formula	symmetry	system	method	remark	result	measured
As₂Te₅	C2/m, No. 12	-	r2SCAN+SOC	-	D(E) averaged from about 0.2 eV below to about 0.2 eV above E_F 0.085 states/eV per atom	-
VMo3N4	P-6m2	+3.6% shear strain between [0001] and [1-100]	HISS	-	calculated E_gap 0.0 eV	-
SrCa3Pb6Ga2	R3m	-	vdW-DF	-	formation energy per atom -0.3 eV per atom	-
monoclinic Ga2S3	Cc	-	HSE06	-	calculated minimum vertical band gap 2.953 eV	band gap = 3.2 eV
MgSn₂S₂Se	Immm, No. 71	constrained to the MgPb₂S₂Se lattice	PBEsol	doubtful: the gap is so narrow that the bands may be crossed or inverted	calculated minimum vertical band gap 0.754 eV	-
Sc₃IrRh₂Ga₃	P6̄2m, No. 189	-	PET-OMAD-S (machine-learned potential)	-	bulk modulus K 125 GPa	-
barium metatantalate (BaTa₂O₆)	C2/m, No. 12	-	HISS	-	calculated E_gap 6.4 eV	BaTa2O6 (orthorhombic): band gap = 4.1 eV
TiAg₅	P4/mmm, No. 123	-	RPA@r2SCAN	-	formation energy per atom 0.0 eV per atom	-
TiMo5	C2/m	-	LDA	-	D(E) averaged from about 0.2 eV below to about 0.2 eV above E_F 0.562 states/eV per atom	-
Mg₂Ti₄CN	P3̄m1, No. 164	-	mBEEF	-	V/N 15 Å3/atom	-
BeCdGeS₃O	P1, No. 1	(010)-plane biaxial strain: +1%	PBEsol	-	low-frequency dielectric constant 10	-
YZrBi	I4/mmm, No. 139	-	TM	-	D(E) averaged from about 0.2 eV below to about 0.2 eV above E_F 0.971 states/eV per atom	-
BSeCl	Amm2, No. 38	-1% uniaxial strain parallel to [010]	LDA	-	lowest zone-center optical phonon frequency (negative if imaginary) 69.30 cm-1	-
V₃Au₅	Amm2, No. 38	constrained to the V₃Ir₅ lattice	r2SCAN+D3(BJ)	doubtful	magnetic moment per atom 0.3 μB/atom	-
TiSnPtS6	P3m1	on the lattice of TiSnPtSe6	r2SCAN+D3(BJ)	-	lowest zone-center optical phonon frequency (negative if imaginary) -68.11 cm-1	-
TiRh₂Al₃	P4/mmm, No. 123	(001)-plane biaxial strain: +1.5%	HISS	without LO-TO splitting	ω_max(Γ) 414 cm-1	-
Sc₂CuSi₂	P4/mbm, No. 127	constrained to the Sc₂AgSi₂ lattice	r²SCAN	-	mean NN distance 2.583 Å; avg. NN distance at the Cu site (4 neighbors) 2.623 Å	-
Ba2NH	P-3m1	-	vdW-DF2	-	V/N 25 Å3/atom	Ba2NH (R-3m): volume = 23.97 Å³/atom (293 K, diffraction)
Cd₄SO₃	P6₃mc, No. 186	-	WC	-	mixing energy relative to CdS and CdO in the P63mc structure 24.93 meV per atom	-
Li2BaCaBi2	P-3m1	-	PET-OMat-S (machine-learned potential)	-	formation energy per atom -0.8 eV per atom	-
germanium carbide (GeC)	R3̄m, No. 166	(101̄0)-plane biaxial strain: -1.5%	WC	-	V/N 12 Å3/atom	-
BeAg₂TiSe₄	I4̄, No. 82	-	PBEsol	without LO-TO splitting	ω_max(Γ) 458 cm-1	-
SiSn	P6₃mc, No. 186	+2% equibiaxial strain in (0001), other strain components zero	GFN1-xTB (tight binding)	without LO-TO splitting	ω_max(Γ) 344 cm-1	-
ditantalum silicide (Ta₂Si)	P6₃/mmc, No. 194	-	LDA	-	D(E) averaged from about 0.2 eV below to about 0.2 eV above E_F 0.721 states/eV per atom	-
IrNi₂Ag	R3̄m, No. 166	-	PET-OMat-S (machine-learned potential)	without LO-TO splitting	ω_max(Γ) 241 cm-1	-
NaYSeTe	I212121	+1.6% biaxial strain in the (001) plane	PET-MAD-S 1.6 (machine-learned potential)	-	elastic strain energy 3.268 meV per atom; average of the two in-plane principal stresses (tension taken as positive) 1.000 GPa	-
Na₂Tl₃Br₅	C2/m, No. 12	-	r²SCAN	-	direction-averaged hole mass m_h (harmonic mean) 1.039 m_e	-
AlPOS3	P1	-	PBEsol	without LO-TO splitting	ω_max(Γ) 964 cm-1	-
tungsten oxytetrachloride (WOCl₄)	P1̄, No. 2	-	r2SCAN+D3(BJ)-ATM	-	formation energy per atom -1.4 eV per atom	WOCl4 (I4): formation enthalpy = -671 kJ/mol (298 K)
Nb₂RuCu	P4/mmm, No. 123	-	PET-OMat-S (machine-learned potential)	-	C44 100.3 GPa; ν_VRH 0.354; v_L (polycrystal) 5.422 km s⁻¹; aggregate shear-wave velocity V_S 2.578 km s⁻¹; Debye temperature from elastic constants 346.3 K	-
In4PN2Sb	P-4m2	-	HSE12	-	calculated E_gap 0.0 eV	-
Hf2AuB2	Cmmm	-	r2SCAN+SOC	-	V/N 14 Å3/atom	-